{"compound": "AcAlP2", "space_group": "Pnma", "method": "HSE06", "calculated smallest valence-to-conduction band separation at the same k-point [eV]": 0.49}
{"compound": "ilmenite NaNbO3", "experimental value": "NaNbO3 (Pbcm): smallest direct gap = 4.45 eV (295 K, spectroscopic ellipsometry), band gap = 3.78 eV (295 K, spectroscopic ellipsometry); NaNbO3 (perovskite type): density = 4.556 g/cm³ (X-ray cell volume)", "method": "HSE06", "calculated smallest valence-to-conduction band separation at the same k-point [eV]": 5.77, "calculated band gap with SOC [eV]": 5.75, "mass per unit volume [g/cm3]": 4.22, "energy relative to competing phases [meV atom⁻¹]": -61}
{"compound": "Al6Ge5", "space_group": "R-3c", "method": "HSE06", "calculated smallest valence-to-conduction band separation at the same k-point [eV]": 1.15, "calculated band gap with SOC [eV]": 0.79, "mass per unit volume [g/cm3]": 3.94, "energy relative to competing phases [meV atom⁻¹]": 25}
{"compound": "GeSi3", "space_group": "Pmma", "method": "HSE06", "calculated smallest valence-to-conduction band separation at the same k-point [eV]": 0.87, "calculated band gap with SOC [eV]": 0.83}
{"compound": "Cr3MoO6", "space_group": "R3", "method": "r2SCAN+U", "calculated smallest valence-to-conduction band separation at the same k-point [eV]": 2.91}
{"compound": "Na2CuSb", "space_group": "Cmcm", "method": "HSE06", "calculated smallest valence-to-conduction band separation at the same k-point [eV]": 1.26}
{"compound": "Ag2AlBSe4", "space_group": "I-4", "method": "HSE06", "calculated smallest valence-to-conduction band separation at the same k-point [eV]": 2.41, "calculated band gap with SOC [eV]": 2.34, "mass per unit volume [g/cm3]": 5.39, "energy relative to competing phases [meV atom⁻¹]": 32}
{"compound": "Lu2YN3", "space_group": "Immm", "method": "HSE06", "calculated smallest valence-to-conduction band separation at the same k-point [eV]": 1.56, "calculated band gap with SOC [eV]": 0.90}
{"compound": "CsTaW3Te2S6", "space_group": "P-6m2", "method": "HSE06", "calculated smallest valence-to-conduction band separation at the same k-point [eV]": 1.61}
{"compound": "MgTa2O6", "space_group": "Fddd", "experimental value": "MgTa2O6 (P42/mnm): optical gap = 4.28 eV (at an unstated temperature, from the absorption edge in transmission, on a single crystal)", "method": "HSE06", "calculated smallest valence-to-conduction band separation at the same k-point [eV]": 4.96, "mass per unit volume [g/cm3]": 7.13, "energy relative to competing phases [meV atom⁻¹]": -51}
{"compound": "La4Al6O15", "space_group": "C2/c", "method": "HSE06", "calculated smallest valence-to-conduction band separation at the same k-point [eV]": 6.14, "calculated band gap with SOC [eV]": 6.11, "mass per unit volume [g/cm3]": 4.69, "energy relative to competing phases [meV atom⁻¹]": 93}
{"compound": "CdCl2", "space_group": "P-3m1", "experimental value": "CdCl2 (R-3m): band gap = 6.4 eV (single crystal, near-normal-incidence reflectance); CdCl2 (phase not stated): band gap = 6.7 eV (35 K, approximate, onset of interband transition above exciton peak, reflectance)", "method": "HSE06", "calculated smallest valence-to-conduction band separation at the same k-point [eV]": 5.13, "calculated band gap with SOC [eV]": 4.97}
{"compound": "LaBiO3", "space_group": "R-3m", "method": "HSE06", "calculated smallest valence-to-conduction band separation at the same k-point [eV]": 3.44}
{"compound": "Mg3Ti2O7", "space_group": "Cmc21", "method": "HSE06", "calculated smallest valence-to-conduction band separation at the same k-point [eV]": 4.56}
{"compound": "Li14MnO8H", "space_group": "Cm", "method": "HSE06", "calculated smallest valence-to-conduction band separation at the same k-point [eV]": 3.72}
{"compound": "VO(AsO4)", "space_group": "Cc", "method": "HSE06", "calculated smallest valence-to-conduction band separation at the same k-point [eV]": 3.70, "calculated band gap with SOC [eV]": 3.66}
{"compound": "Y2Hf3N6", "space_group": "C2/m", "method": "r2SCAN", "calculated smallest valence-to-conduction band separation at the same k-point [eV]": 1.39}
{"compound": "Li2TlMgSbSe4", "space_group": "Cm", "method": "HSE06", "calculated smallest valence-to-conduction band separation at the same k-point [eV]": 1.07}
{"compound": "NaMgSF", "space_group": "Pnma", "method": "HSE06", "calculated smallest valence-to-conduction band separation at the same k-point [eV]": 4.22}
{"compound": "CdBe4Te5", "space_group": "I-4", "method": "HSE06", "calculated smallest valence-to-conduction band separation at the same k-point [eV]": 3.32, "calculated band gap with SOC [eV]": 2.57}
{"compound": "Cs3TeF", "space_group": "Pm-3m", "method": "HSE06", "calculated smallest valence-to-conduction band separation at the same k-point [eV]": 3.16, "calculated band gap with SOC [eV]": 2.92}
{"compound": "Ca2Hf7O16", "space_group": "P-31m", "method": "HSE06", "calculated smallest valence-to-conduction band separation at the same k-point [eV]": 5.55, "calculated band gap with SOC [eV]": 5.55}
{"compound": "LiAg2SbS4", "space_group": "I-4", "method": "HSE06", "calculated smallest valence-to-conduction band separation at the same k-point [eV]": 1.85}
{"compound": "YP3O9", "space_group": "C2221", "method": "HSE06", "calculated smallest valence-to-conduction band separation at the same k-point [eV]": 7.61, "calculated band gap with SOC [eV]": 7.61}
{"compound": "Cd2SiO4", "space_group": "Pnma", "method": "HSE06", "calculated smallest valence-to-conduction band separation at the same k-point [eV]": 3.35, "calculated band gap with SOC [eV]": 3.34}
{"compound": "RbKCuP", "space_group": "P21/m", "method": "HSE06", "calculated smallest valence-to-conduction band separation at the same k-point [eV]": 1.86, "calculated band gap with SOC [eV]": 1.85}
{"compound": "CeGdO3F", "space_group": "Cmme", "method": "HSE06", "calculated smallest valence-to-conduction band separation at the same k-point [eV]": 3.10}
{"compound": "LiCuMgSiO4", "space_group": "C2221", "method": "HSE06", "calculated smallest valence-to-conduction band separation at the same k-point [eV]": 3.68, "mass per unit volume [g/cm3]": 3.48, "energy relative to competing phases [meV atom⁻¹]": 57}
{"compound": "FeAl2SiN4", "space_group": "Pmn21", "method": "HSE06", "calculated smallest valence-to-conduction band separation at the same k-point [eV]": 3.41}
{"compound": "Rb3Zr2I7", "space_group": "Amm2", "method": "HSE06", "calculated smallest valence-to-conduction band separation at the same k-point [eV]": 0.71}
{"compound": "NiH4As2O8", "space_group": "P2/c", "method": "r2SCAN+U", "calculated smallest valence-to-conduction band separation at the same k-point [eV]": 3.93, "calculated band gap with SOC [eV]": 3.93}
{"compound": "CsSrSb", "space_group": "P4/nmm", "method": "HSE06+D3", "calculated smallest valence-to-conduction band separation at the same k-point [eV]": 2.21, "calculated band gap with SOC [eV]": 2.05, "mass per unit volume [g/cm3]": 4.23, "energy relative to competing phases [meV atom⁻¹]": -22}